Simulation summary

Crystal & Symmetry & System & experimental value & Theory & Remark & Largest spin moment on one atom [μB] \\
\hline
CsLiFeS$_2$ & Cmme, #67 & - & - & r2SCAN+rVV10 & - & 3.390 \\
Ba$_2$V$_3$O$_9$ & P2$_1$, #4 & - & - & r2SCAN+D3(BJ)-ATM & - & 0.768 \\
Cs$_2$TlVF$_6$ & - & slab model of the (110) surface, ~13 Å thick, outermost F replaced by Cl & - & r²SCAN & - & 1.632 \\
ZrO2 & Pca21 & In substituting for Zr, 1 in 8 & - & LDA & doubtful: the cell may not be fully relaxed & 0.134 \\
BaCrP2O7 & P-1 & - & - & GGA-PBEsol & - & 3.204 \\
Cs$_2$RbMnO$_4$ & Imm2, #44 & (100) facet, slab thickness = 9.4 Å & - & GGA-PBEsol & - & 1.448 \\
WV2IrO8 & Imm2 & - & - & HSE & - & 1.435 \\
LiCoSO$_4$F & P$\bar{1}$, #2 & - & - & r2SCAN+rVV10 & - & 2.664 \\
Na$_2$CaSnBr$_6$ & R3, #146 & Hg$_{\mathrm{Na}}$ center (site 2 of 2), 1 out of 6 & - & r²SCAN & doubtful: two programs disagree under PBEsol & 0.398 \\
InAl$_4$As$_3$Sb$_2$ & Cm, #8 & neutral In$_{\mathrm{As}}$ center (site 2 of 3), supercell of 30 atoms & - & sX-LDA & - & 0.333 \\
CaMnF6 & C2/m & (010) surface, 5.7 Å film & - & HSE & doubtful: the result may have an error that comes from the set-up or the analysis & 2.572 \\
MgNi$_4$O$_8$ & R$\bar{3}$m, #166 & - & - & r²SCAN & not the ground state & 1.676 \\
rutile manganese dioxide & - & - & ordered moment 2.34 μB (rutile, for Mn, neutron scattering) & HSEsol & - & 2.509 \\
TaFeTe2 & P3m1 & - & - & HSEsol & - & 1.759 \\
Na$_2$FeSe$_2$ & Ibam, #72 & - & - & LAK & not the ground state & 3.421 \\
CaNi2O5 & Cmcm & - & - & HSE & not the ground state & 1.370 \\